Computed values

monoclinic Y<sub>2</sub>GeSiO<sub>7</sub> (Cm, #8) / DFT (PBE) / bulk modulus 128 GPa
AlB2-type WB<sub>2</sub> / DFT (PBEsol) / bulk modulus 341 GPa [lab value: WB2 (P63/mmc): bulk modulus 349 GPa (powder, ultrasonic)]
monoclinic InGa<sub>2</sub>Sb<sub>3</sub> (Cm, #8) / PET-MAD-S 1.6+D3(BJ) (machine-learned potential) / bulk modulus 47 GPa
trigonal CGeSi<sub>4</sub> (P3m1, #156) / GFN1-xTB (tight binding) / bulk modulus 92 GPa
trigonal ordered In<sub>0.5</sub>Sc<sub>0.5</sub>N (P3m1, #156) / DFT (PBEsol) / bulk modulus 139 GPa
hexagonal MoFeSn (P6<sub>3</sub>/mmc, #194) / PET-OMat-S (machine-learned potential) / bulk modulus 148 GPa
tetragonal HfNbCN (P4/mmm, #123) / DFT (PBEsol) / bulk modulus 301 GPa
monoclinic In<sub>5</sub>N<sub>2</sub>As<sub>3</sub> (C2, #5) / PET-OMat-S+D3(BJ) (machine-learned potential) / bulk modulus 74 GPa
cubic Pd (Fm-3m, #225) / DFT-LDA / bulk modulus 227 GPa [lab value: bulk modulus 176 GPa (polycrystal)]
cubic CdSe (F-43m, #216) / LAK / bulk modulus 40 GPa [lab value: CdSe (P63mc): bulk modulus 55 GPa]
trigonal HfTi<sub>2</sub>TaN<sub>4</sub> (P3m1, #156) / PET-OMAD-S (machine-learned potential) / bulk modulus 263 GPa
monoclinic ordered Si<sub>0.5</sub>Ge<sub>0.5</sub> (Cm, #8) / Tersoff (force field) / bulk modulus 86 GPa
monoclinic Co<sub>4</sub>VZrSi<sub>4</sub> (C2/m, #12) / PET-OMat-S (machine-learned potential) / bulk modulus 179 GPa
wurtzite GaP / DFT-LDA / bulk modulus 92 GPa [lab value: GaP (zincblende, F-43m): bulk modulus 88.2 GPa (ultrasonic)]
orthorhombic SrCl<sub>2</sub> (Pnnm, #58) / PET-OMAD-S (machine-learned potential) / bulk modulus 29 GPa [lab value: SrCl2 (Fm-3m): bulk modulus 34.3 GPa]
cubic KInSn (F-43m, #216) / PET-OMAD-S (machine-learned potential) / bulk modulus 27 GPa
stishovite (SiO<sub>2</sub>) / DFT (PBE) / bulk modulus 270 GPa [lab value: bulk modulus 306 GPa (stishovite, isothermal)]
hexagonal CaHg<sub>5</sub> (P6/mmm, #191) / DFT (PBEsol) / bulk modulus 44 GPa
monoclinic Co<sub>3</sub>NiCu<sub>4</sub> (C2, #5) / MACE-MPA-0 (machine-learned potential) / bulk modulus 162 GPa
tetragonal Ba<sub>2</sub>ZrSnO<sub>6</sub> (P4/mmm, #123) / SevenNet-0 (machine-learned potential) / bulk modulus 146 GPa
In2GaPSb2 (P3m1) / PET-MAD-S 1.6 (machine-learned potential) / bulk modulus 50 GPa
NaTlF4 (R-3m) / PET-MAD-S 1.6 (machine-learned potential) / bulk modulus 65 GPa
tetragonal Zn<sub>2</sub>HgSeTe<sub>2</sub> (I-4m2, #119), constrained to the Cd<sub>2</sub>HgSeTe<sub>2</sub> lattice / MACE-MPA-0 (machine-learned potential) / bulk modulus 24 GPa
cubic ScN / DFT (PBEsol) / bulk modulus 212 GPa [lab value: bulk modulus 221 GPa (powder, synchrotron XRD in a diamond anvil cell to 53.9 GPa)]
Mg6CdSn (P4/mmm) / SevenNet-0 (machine-learned potential) / bulk modulus 39 GPa
rhombohedral ordered Ga<sub>0.5</sub>Al<sub>0.5</sub>P (R3m, #160), constrained to the GaAlAs<sub>2</sub> lattice / PET-OMat-S (machine-learned potential) / bulk modulus 42 GPa
trigonal MgCo<sub>3</sub>O<sub>4</sub> (P3m1, #156) / rigid-ion Morse (force field) (remark: not the ground state) / bulk modulus 117 GPa
trigonal ordered In<sub>0.125</sub>Ga<sub>0.875</sub>Se (P3m1, #156) / MACE-MPA-0+D3(BJ) (machine-learned potential) / bulk modulus 33 GPa
rock-salt HfN (Fm-3m) / rev-vdW-DF2 / bulk modulus 277 GPa [lab value: bulk modulus 306 GPa (rock salt)]
hexagonal ThIrIn (P-62m, #189) / MACE-MPA-0 (machine-learned potential) / bulk modulus 123 GPa
TaCuTe3 (Amm2) / PET-OMAD-S (machine-learned potential) / bulk modulus 54 GPa
In2GaSb3 (Imm2) / DFT (r2SCAN) / bulk modulus 46 GPa